According to PET-OMat-S (machine-learned potential), cadmium(II) selenide (space group No. 194) has a volume of 24.1 Å³/atom. When CdSe (P63mc) is measured, the volume is 28.05 Å³/atom (diffraction).

At the DFT-PBE level, a nanosheet of Sb₂SeTe₂ (biaxial strain ε∥ = +2.4%) shows an electron affinity of 4.74 eV.

According to DFT-PBEsol, ordered Mg₀.₅Cd₀.₅Al₀.₅Ga₁.₅Se₄ (space group No. 160) has a volume of 22.9 Å³/atom.

At the DFT-PBE level, scandium orthoniobate (space group No. 65) shows a mean electron mass of 0.83 m_e.